Computed values

Q: What does GFN1-xTB (tight binding) give for SnSi4CGe4 [#119] ([110]–[001] shear strain: +6.75%)?
A: The calculated band-gap energy is 0.0 eV.

Q: What does PBEsol+DMFT give for NaNiTl2F6 [#139] (fixed NaPdTl2F6 cell)?
A: The calculated band-gap energy is 0.0 eV.

Q: What does PBEsol+D3(BJ) give for ZnGaF5 [#71] (ε_[100] = +3%, uniaxial)?
A: The calculated band-gap energy is 4.0 eV.

Q: What does HSE06 give for Pt5Si3 [#55]?
A: The calculated band-gap energy is 0.0 eV.

Task: estimate the r2SCAN+D3(BJ)-ATM result for Ca3GeO [Imma] (+2% uniaxial strain along [100], other dimensions held).
Answer: calculated band-gap energy 0.3 eV
Measurements on Ca3GeO (Imma) find an optical gap of 0.8 eV (from a Tauc plot for a direct gap, at room temperature, by diffuse reflectance, on a pressed powder).

Q: What does PBEsol give for HfPdSb [P-62m] (+0.5% biaxial strain in the (0001) plane)?
A: The calculated band-gap energy is 0.0 eV.

Q: What does r2SCAN+D3(BJ) give for TiPt2S2Se4 [P3m1] (remark: doubtful: the gap is so narrow that the bands may be crossed or inverted)?
A: The calculated band-gap energy is 0.1 eV.

Task: estimate the HSE06 result for B-Ta2O5.
Answer: calculated band-gap energy 4.6 eV
As measured, Ta2O5 (phase not stated) has a band gap of 3.9 eV.